Compound, Symmetry, Case, measured, Functional, Remark, Result
Co4 Fe3 V1, #229, -, -, r²SCAN, -, mass density 8.13 g/cm3; E_hull (compound itself excluded from the hull) 69 meV/atom; E_coh 4.83 eV/atom; N(E_F) 0.50 per eV per atom
BeSnO3, R-3c, -, -, "the study of doping limits (r2SCAN, against HSE06's band edges)", -, p-type doping limit above the VBM 1.63 eV; n-type Fermi-level pinning position below the conduction band edge -0.64 eV
Ca3 Li6 Mg1 N8 P2, #1, -, -, "an estimate of Ce³⁺'s light (r2SCAN+U ΔSCF and a learned potential's force constants, scaled to measurement)", -, estimated Ce³⁺ 5d→4f emission energy 1.41 eV
ScTaRe3Al, P63mc, -, -, r²SCAN, -, mass density 13.66 g/cm3; E_hull (compound itself excluded from the hull) 69 meV/atom; E_coh 6.75 eV/atom; N(E_F) 0.40 per eV per atom
Al1 K1 La8 O40 Ta8 Ti3, #2, -, -, r²SCAN, -, net magnetization 0.00 μB/atom
Ag1 Ba4 F4 Na3 Te4, #111, -, -, r2SCAN+rVV10, -, net magnetization 0.00 μB/atom
La11Ni8Sb11, C2, -, -, r2SCAN+rVV10, -, V/N 25.7 Å3/atom
ErOF (erbium oxyfluoride), #14, -, -, r²SCAN, -, shear modulus of elasticity 63 GPa; modulus of elasticity in tension 164 GPa
wurtzite cadmium sulfide, -, P-on-S substitution, -, "the study of a defect (r2SCAN+rVV10, against HSE06's band edges)", -, "E_form (mid-gap Fermi level, growth conditions favoring the defect) 1.16 eV"
Ca8 Ge1 Hf3 O16, #11, -, -, HSEsol, -, V/N 12.7 Å3/atom
K1 Rb1 Si2, #142, -, -, r²SCAN, -, net magnetization 0.00 μB/atom
GaAlS3, R3m, -, -, r2SCAN+rVV10, -, shear modulus of elasticity 29 GPa; modulus of elasticity in tension 73 GPa
Hg2In8SnSe3S13, R3m, -, -, r2SCAN+rVV10, -, V/N 23.7 Å3/atom
Al5 Co6 Mn1, #65, -, -, r²SCAN, -, mass density 6.58 g/cm3; E_hull (compound itself excluded from the hull) 16 meV/atom; E_coh 4.59 eV/atom; N(E_F) 0.37 per eV per atom
F6 In1 Lu1, #31, -, -, HSE06, -, computed smallest direct gap 6.98 eV
Cs3 Li2 Mg1 P1 S1 Se1, #31, -, -, rev-vdW-DF2, -, E_form -1.06 eV/atom
δ-bismuth triborate, -, -, BiB3O6 (C2): band gap 4.55 eV (single crystal), HSE06 with spin-orbit coupling, -, computed energy band gap 4.29 eV
YSiTe3, P21/c, -, -, r2SCAN+rVV10, -, shear modulus of elasticity 18 GPa; modulus of elasticity in tension 47 GPa
ThGeO4 (thorium germanate), #141, "neutral Ge-site vacancy, Ge-rich", -, r²SCAN, -, E_f 9.87 eV
SrHgO2, R-3m, -, -, HSE06, -, net magnetization 0.00 μB/atom
Cs2 Mg1 S3, #57, -, -, HSE06, -, computed smallest direct gap 3.21 eV
B3 Ir1 Sm2(10-11) surface, #191, -, -, r²SCAN, -, E_surf 1.11 J/m2
LiTiWSbO8, P-421m, -, -, r²SCAN, -, shear modulus of elasticity 78 GPa; modulus of elasticity in tension 196 GPa
Ba4 Hf1 O12 Sc1 Ta2, #166, -, -, r²SCAN, -, net magnetization 0.00 μB/atom
ZnP2, P21/c, -, ZnP2 (P41212): smallest direct gap 2.46 eV (optical spectra), HSE06, -, computed smallest direct gap 1.55 eV
Nb2 Re1, #139, -, -, r²SCAN, -, E_form -0.29 eV/atom
Al8 Au3 Ga1, #221, temperature: 1000, -, PET-MAD, -, "difference between the highest and lowest coefficients of linear thermal expansion along the lattice axes over 300–1000 K, from molecular dynamics with a universal machine-learning interatomic potential 0.0 ×10⁻⁶ K⁻¹"
Cl4 Hg1 Li2, #227, -, -, r2SCAN+rVV10, -, E_form -1.55 eV/atom
Ag1 Cs1, #198, -, -, r²SCAN, -, E_form 0.17 eV/atom
Ba1 Ca1 Hf1 O4, #62, -, -, HSE06, -, V/N 15.7 Å3/atom
B6 Ba6 Bi1 O18 Sc1(11-20) surface, #148, -, -, band alignment in G0W0 (on r2SCAN's bands), about 2.1 eV more on a face of like energy, "IP (G0W0, most stable surface) 4.74 eV; EA (G0W0, most stable surface) -1.67 eV"
Ba4 La1 S16 Sb1 Sr12, #2, "neutral S-site vacancy, S-rich", -, r2SCAN+rVV10, -, E_f 5.32 eV